PET-OMAD-S (machine-learned potential) gives cadmium tin phosphide chalcopyrite a volume of 25.0 Å³/atom.
LDA gives spinel CdIn2O4 (Fd-3m) a volume of 13.7 Å³/atom. Experiment gives it a volume of 13.75 Å³/atom (diffraction).